formula, symmetry, case, functional, remark, result, experimental value
Li2NbSbO6, R-3, -, WC, -, hole mass (harmonic mean over directions) 2.116 m_e, -
Fe3Si, Pm-3m, -, DFT-PBE, -, volume 11.4 Å³ per atom, Fe3Si (Fm-3m): volume = 11.24 Å³/atom (diffraction)
InGaNSb, R3m, -, r²SCAN+D3(BJ), doubtful, mean Fermi velocity 5.488 10⁵ m/s, -
α-NaH2N, -, -, mBJ, doubtful, hole mass (harmonic mean over directions) 3.572 m_e, -
CsCl-type TiRu, -, -, DFT-PBEsol, -, lattice constant a 3.045 Å; density 8.763 g/cm³; mean distance to the nearest neighbour 2.637 Å; shortest distance from Ru to its first shell of neighbours 2.637 Å; longest distance from Ru to its first shell of neighbours 2.637 Å, a = 3.06 Å
tantalum tungsten molybdenum nitride Ta4WMo3N8, C2/m, +1.5% biaxial strain in the (010) plane, DFT (LDA), -, density of states within about 0.4 eV of the Fermi level 0.418 states/eV per atom, -
Ga2SeS, R3m, -, PBEsol+D3(BJ), -, volume 21.6 Å³ per atom, -
cesium indium bismuth chloride Cs2InBiCl6, P4/mmm, +4.5% shear strain between [110] and [001], PET-OMAD-S (machine-learned potential), -, energy relative to the unstrained cell -0.190 meV/atom; shear stress 0.055 GPa, -
zirconium titanium silicide ZrTi3Si4, Pm, -, MS2, -, density of states within about 0.2 eV of the Fermi level 0.280 states/eV per atom, -
Zr6CP5, C2/m, -, DFT-PBE, -, calculated band gap 0.00 eV, -
face-centered cubic Pd, -, -, DFT-PBEsol, -, density of states within about 0.2 eV of the Fermi level 2.127 states/eV per atom; mean Fermi velocity 2.997 10⁵ m/s; shear modulus (Hill average) 53.14 GPa; Young's modulus (Hill average) 146.8 GPa; elastic constant C11 246.3 GPa; elastic constant C12 185.4 GPa, "shear modulus = 43 GPa (polycrystal, 298 K, coarse-grained, ultrasonic), Young's modulus = 124 GPa (fcc), C11 = 234.1 GPa, C12 = 175.2 GPa (280 K)"
hafnium zirconium nitride HfZr3N4, Cmmm, -, DFT-PBE, -, lattice constant a 6.482 Å; lattice constant b 9.166 Å; lattice constant c 3.238 Å; density 8.773 g/cm³; mean distance to the nearest neighbour 2.273 Å; shortest distance from Zr to its first shell of neighbours 2.291 Å, -
GeSi9, R3m, -2.25% biaxial strain in the (0001) plane, Tersoff (force field), -, "energy relative to the unstrained cell 13.93 meV/atom; mean in-plane stress, positive in tension -5.004 GPa", -
Nb3WS4Se4, -, "atomically thin sheet, +3% uniaxial strain in its plane, at right angles to a shortest lattice vector", DFT-r2SCAN, doubtful, work function 5.70 eV, -
lithium lanthanum cadmium arsenide LiLaCdAs2, Pmmm, -, DFT-PBEsol, -, shear modulus (Hill average) 36.21 GPa; Young's modulus (Hill average) 91.52 GPa; Poisson's ratio (Hill average) 0.264; longitudinal speed of sound in a polycrystal 4.196 km/s; transverse speed of sound in a polycrystal 2.377 km/s; elastic Debye temperature 284.6 K, -
gadolinium cobalt tin germanide GdCo4Sn4Ge2, Fmm2, -, PBE+U, -, lattice constant a 9.058 Å; lattice constant b 9.084 Å; lattice constant c 9.593 Å, -
TiWO5, Pmm2, on the lattice of HfWO5, DFT-PBE, -, calculated band gap 0.48 eV, -
NbWMo5 intermetallic, Fmm2, +0.8% uniaxial strain along [001], PET-OMAD-S (machine-learned potential), -, volume 15.7 Å³ per atom, -
cesium lead fluoride Cs2PbF6, Fm-3m, -, PBE+D3, -, lowest optical phonon at the zone centre (negative if imaginary) 59.16 cm⁻¹, -
Ga2B3P5, Imm2, +1.2% uniaxial strain along [001], DFT-r2SCAN, -, calculated smallest direct gap 0.998 eV, -
Li4Au2AlPb intermetallic, R3m, -, DFT-r2SCAN, -, density of states within about 0.2 eV of the Fermi level 0.276 states/eV per atom, -
VWSi4, C2/m, -, DFT-r2SCAN, -, volume 13.0 Å³ per atom, -
Ag2GaBC2, P-6m2, -, SevenNet-0 (machine-learned potential), -, lowest optical phonon at the zone centre (negative if imaginary) -323.2 cm⁻¹, -
TiTaWCo9 intermetallic, P3m1, "+2.4% uniaxial strain along [0001], other dimensions held", EAM (force field), -, "energy relative to the unstrained cell 6.990 meV/atom; uniaxial stress, positive in tension 7.348 GPa", -